r²SCAN-L predicts that CaCu2In (Fm-3m, cubic) has a density of states within about 0.2 eV of the Fermi level of 0.461 states/eV per atom and a mean Fermi velocity of 7.446 10⁵ m/s.

r²SCAN+D3(BJ)-ATM gives CuAlSe2 (copper aluminum selenide) (P63/mmc, hexagonal) a mean electronic relative permittivity of 6.908 and a long-wavelength refractive index (mean over directions) of 2.628. When CuAlSe2 (I-42d) is measured, the electronic permittivity is 6.3 (298 K, from refractive index squared). When CuAlSe2 (chalcopyrite, I-42d) is measured, the refractive index is 2.6.

r2SCAN meta-GGA predicts that HgInPTe (R3m, rhombohedral) (-1.5% biaxial strain parallel to (10-10)) has a lattice constant c of 21.75 Å, a density of 6.650 g/cm³, a mean distance to the nearest neighbour of 2.585 Å, a shortest distance from P to its first shell of neighbours of 2.469 Å, a longest distance from P to its first shell of neighbours of 2.613 Å and a strain normal to the (10-10) plane of 1.367 %.

PET-OMAD-S (machine-learned potential) predicts that InGaV2O8 (C2/m) has a volume of 13 Å³/atom.

PET-OMAD-S (machine-learned potential) gives Te (Pm-3m) a volume of 31 Å³/atom. Experimentally, Te (P3121) has a volume of 33.94 Å³/atom (diffraction).

HSE06 hybrid DFT predicts that ZrS2 (zirconium disulphide) (Fd-3m, cubic) has a calculated band gap of 1.2 eV. Measurements on ZrS2 (P-3m1) find a band gap of 1.68 eV (n-type).

DFT (PBEsol) gives Ni3Pd (I4/mmm, tetragonal) (lattice fixed to that of Pt3Pd) a density of states within about 0.2 eV of the Fermi level of 2.146 states/eV per atom, a mean Fermi velocity of 1.989 10⁵ m/s, a spin polarisation near the Fermi level of -82.80 % and a largest spin moment on one atom of 0.828 μB.

r²SCAN+D3(BJ) gives Al4TeSeS2Br4 (P1, triclinic) a hole mass (harmonic mean over directions) of 1.301 m_e, a highest zone-centre vibration of the computed cell of 495.4 cm⁻¹ and an energy of mixing from Al2SeSBr2 and Al2TeSBr2 in the P-1 structure of 4.770 meV/atom.

r2SCAN meta-GGA predicts that K2NaLuF6 (I4/m, tetragonal) has a static dielectric constant of 9.

r2SCAN meta-GGA gives Cu2ZnSiSTe3 (Cm, monoclinic) a hole mass (harmonic mean over directions) of 0.277 m_e.

PET-OMat-S (machine-learned potential) predicts that InGa2As2Sb (P3m1) has an elastic constant C44 of 26.11 GPa, a Poisson's ratio (Hill average) of 0.270, a Vickers hardness (empirical estimate) of 3.815 GPa, a longitudinal speed of sound in a polycrystal of 3.918 km/s, a transverse speed of sound in a polycrystal of 2.201 km/s and an elastic Debye temperature of 240.4 K.

HSE06 hybrid DFT predicts that ZrIr2Zn (P4/mmm, tetragonal) (+1.5% biaxial strain in (110), no Poisson relaxation) has a lowest optical phonon at the zone centre (negative if imaginary) of 126.8 cm⁻¹.

SevenNet-l3i5 (machine-learned potential) gives BaCdAg2Zn (F222, orthorhombic) (remark: without LO-TO splitting) a highest zone-center phonon of 126 cm-1.

DFT (PBEsol) predicts that Ca2BiI (R-3m, rhombohedral) (remark: doubtful) has a static dielectric constant of 15.

BEEF-vdW gives Fe2P-type Pt2Ge a formation energy of -0.3 eV/atom.

DFT-LDA predicts that ScInO2ClBr (Pmm2) has an energy of mixing from Sc2O2ClBr and In2O2ClBr in the Pmm2 structure of 42.23 meV/atom and a highest zone-centre vibration of the computed cell of 618.1 cm⁻¹.

DFT-LDA predicts that SrPt5 (P6/mmm) has a density of states within about 0.2 eV of the Fermi level of 0.583 states/eV per atom.

PET-OMat-S (machine-learned potential) predicts that Ti3ZnN (P63/mmc, hexagonal) (remark: without LO-TO splitting) has a highest zone-center phonon of 818 cm-1.

EAM (force field) predicts that W (wolfram) (P6/mmm, hexagonal) (remark: doubtful: it relaxed to a cell whose proportions differ from the given one's by over 8%) has a lowest optical phonon at the zone centre (negative if imaginary) of -75.77 cm⁻¹.

r²SCAN+D3(BJ)-ATM gives AgCdInSe3 (Cm, monoclinic) (remark: doubtful: the gap is so narrow that the bands may be inverted) a hole mass (harmonic mean over directions) of 0.127 m_e.

r2SCAN meta-GGA gives MnGa (P213, cubic) (external pressure of 10 GPa) a magnetic moment of 1.5 μB/atom.

LDA (VWN) gives Ti3Mo2 (R-3m, rhombohedral) (+2% biaxial strain parallel to (0001)) a density of states within about 0.2 eV of the Fermi level of 1.309 states/eV per atom.

RS-DDH predicts that Cu3Al2GaS6 (C2/m) has a calculated band gap of 2.3 eV.

DD-RSH-CAM predicts that GeO (P63mc) has a calculated band gap of 2.6 eV.